Simulation summary

With PBE, we obtain for AsTaTe<sub>4</sub> (space group Cmmm) (at 1 GPa) a density of states within about 0.2 eV of the Fermi level of 0.391 states/eV per atom.
As measured, Sr2GaTaO6 (I4/m) has a volume of 12.27 Å³/atom (298 K, diffraction). Calculations on cubic double perovskite strontium gallium tantalate with AM05 yield a volume of 12.3 Å³/atom.
Calculations on Ge<sub>2</sub>SSe (space group Pm) with rVV10 yield a volume of 23.7 Å³/atom.
Calculations on lithium scandium oxide (space group P-6m2) with PBE yield a volume of 11.6 Å³/atom.
Calculations on Ho<sub>8</sub>Gd<sub>4</sub>Co<sub>5</sub>Bi (space group Immm) with PBE+U yield a lattice constant a of 9.448 Å, a lattice constant b of 9.453 Å and a lattice constant c of 9.944 Å.
With PBE+D3(BJ), we obtain for WMo<sub>3</sub>S<sub>3</sub>Se<sub>5</sub> (space group P3m1) (-3% biaxial strain in the (0001) plane) a volume of 17.9 Å³/atom.
Measurements on Ba (Im-3m) find a volume of 63.44 Å³/atom (300 K, diffraction). With PBEsol, we obtain for barium metal (space group P6/mmm) (remark: doubtful) a volume of 57.5 Å³/atom.
Calculations on WMo (space group Cmmm) (+0.75% biaxial strain in the (010) plane) with PBE (remark: doubtful) yield an energy relative to the unstrained cell of 2.085 meV/atom.